First-principles data

ZrTi2AgN (space group P4/mmm) (+1% uniaxial strain along [110]) was studied in r²SCAN, where its lowest optical phonon at the zone centre (negative if imaginary) equals 118.8 cm⁻¹.
ZnAu2GeS4 (space group I-42m, #121) (in the Ag2ZnGeS4 lattice) was studied in PET-MAD-S 1.6 (machine-learned potential), where its lowest optical phonon at the zone centre (negative if imaginary) equals -64.02 cm⁻¹.
Within PBEsol, Ba3Fe2S6 (space group I4/mmm) (remark: not the ground state) is found to have a lowest optical phonon at the zone centre (negative if imaginary) of 41.92 cm⁻¹.
Ca4ClF7 (space group Pm, #6) was studied in PBEsol (remark: without LO-TO splitting), where its highest zone-center phonon frequency equals 415 cm⁻¹.
RbCa2Cl5 (space group Immm) (at 6 GPa) was studied in r²SCAN (remark: without LO-TO splitting), where its highest zone-center phonon frequency equals 321 cm⁻¹.
CuPSe (space group Pmn21) was studied in LDA (remark: doubtful: it includes the strain energy of another functional's geometry), where its formation energy equals 0.0 eV per atom.
Within vdW-DF3-opt2, SbBiTeSe2 (space group Cm, #8) (remark: doubtful: it includes the strain energy of another functional's geometry) is found to have a formation energy of -0.2 eV per atom.
Cu5Al intermetallic (space group P-62m, #189) was studied in r²SCAN, where its formation energy equals -0.1 eV per atom.
Within r²SCAN, Ti4Nb7Mo intermetallic (space group I4/mmm, #139) (remark: without LO-TO splitting) is found to have a highest zone-center phonon frequency of 221 cm⁻¹.
PdNiGa intermetallic (space group P4/nmm, #129) was studied in BEEF-vdW, where its volume equals 14 Å³ per atom.
Within r²SCAN, Hf2TiSb (hafnium titanium antimonide) (space group P4/mmm, #123) is found to have a volume of 21 Å³ per atom.
Within PBEsol, MgCd2ZnO4 (magnesium cadmium zinc oxide) (space group Pmm2, #25) is found to have a shear modulus (Hill average) of 26.63 GPa, a Young's modulus (Hill average) of 74.25 GPa, a Poisson's ratio (Hill average) of 0.394, a longitudinal speed of sound in a polycrystal of 5.177 km/s and a transverse speed of sound in a polycrystal of 2.163 km/s.
Within r²SCAN+D3(BJ), TiF (titanium fluoride) (space group R-3m, #166) ((0001) in-plane biaxial strain of +1%) is found to have a strain normal to the (0001) plane of -0.809 %.
Within GAM, Ti3SnC (titanium tin carbide) (space group Pm-3m, #221) is found to have a Poisson's ratio (Hill average) of 0.394, a longitudinal speed of sound in a polycrystal of 5.696 km/s, a transverse speed of sound in a polycrystal of 2.380 km/s and an elastic Debye temperature of 324.4 K.
Within PET-OMat-S (machine-learned potential), Zn3Al intermetallic (space group Pm-3m, #221) is found to have a volume of 15 Å³ per atom.
Experiment gives RuGa3 (P42/mnm) a volume of 17.56 Å³/atom (diffraction). Within r²SCAN+rVV10, RuGa3 intermetallic (space group P4_2/mnm, #136) is found to have a volume of 17 Å³ per atom.
Within PET-OMat-S (machine-learned potential), ordered CdSe0.5Te0.5 (space group R-3m, #166) is found to have a volume of 26 Å³ per atom.
TaPt8 intermetallic (space group I4/mmm, #139) was studied in EAM (force field), where its volume equals 15 Å³ per atom.
Cd2Ca2SiGe (space group Imma, #74) was studied in HISS+SOC, where its calculated band gap equals 0.0 eV.
Within SCAN+rVV10, CuScOS (space group P4/nmm, #129) is found to have a calculated band gap of 1.9 eV.
Within r²SCAN, zinc-blende ZnS (space group F-43m) (+6.75% shear strain between [110] and [001]) is found to have a mean distance to the nearest neighbour of 2.315 Å, a shortest distance from S to its first shell of neighbours of 2.315 Å and a longest distance from S to its first shell of neighbours of 2.357 Å.
Within MACE-MPA-0 (machine-learned potential), La3CuSnSe7 (lanthanum copper tin selenide) (space group P6_3, #173) ((0001) in-plane biaxial strain of -2.4%) is found to have a volume of 27 Å³ per atom.
Within r²SCAN, RhAl3 (space group Cmcm) is found to have a volume of 15 Å³ per atom.
Within rev-vdW-DF2, AlGa4InNSb5 (space group Cm, #8) (remark: doubtful: it includes the strain energy of another functional's geometry) is found to have a formation energy of 0.0 eV per atom.
Within PBEsol, IrSbP (space group P2_1/c, #14) ((001) in-plane biaxial strain of +1.5%) (remark: doubtful) is found to have a mean electronic relative permittivity of 20.20 and a long-wavelength refractive index (mean over directions) of 4.494.
KIrS2 (potassium iridium sulfide) (space group R-3m, #166) was studied in optB88-vdW, where its elastic Debye temperature equals 325.2 K.
Within LDA (VWN), Li3LaSb2 (lithium lanthanum antimonide) (space group P-3m1, #164) (in the Li3LaBi2 lattice) is found to have a calculated smallest direct gap of 0.760 eV.
LiZnBO3 (space group P-1) was studied in r²SCAN+D3(BJ)-ATM, where its calculated band gap equals 4.4 eV.
Within r²SCAN+D3(BJ), BClBrI (space group P2_1/m, #11) (at 1 gigapascals) is found to have a volume of 29 Å³ per atom.
Within PBEsol, PbCdSe2 (lead cadmium selenide) (space group R-3m, #166) is found to have a lowest optical phonon at the zone centre (negative if imaginary) of 62.96 cm⁻¹.
Ga2GeTe (space group I-42d, #122) was studied in HSE06, where its calculated band gap equals 1.0 eV.
When Cs2PdF6 (Fm-3m) is measured, the volume is 20.25 Å³/atom (diffraction). Within AM05, Cs2PdF6 (cesium palladium fluoride) (space group Fm-3m, #225) is found to have a volume of 20 Å³ per atom.